Computed values

According to HSE06+D3, pyrite-type nickel diselenide (remark: D3 may have made this false) has a ΔE_f of -0.6 eV atom⁻¹. In experiments on it, the formation enthalpy is -109 kJ/mol (give or take 0.044, at 298 K).
At the SCAN level, spinel-type dipotassium tetracyanozincate shows an effective isotropic shear modulus μ of 4.33 GPa, an isotropic modulus of elasticity E of 12.1 GPa, a polycrystalline Poisson's ratio ν of 0.397, a stiffness matrix element C11 of 27.7 GPa, a stiffness matrix element C12 of 15.7 GPa and a stiffness matrix element C13 of 15.7 GPa.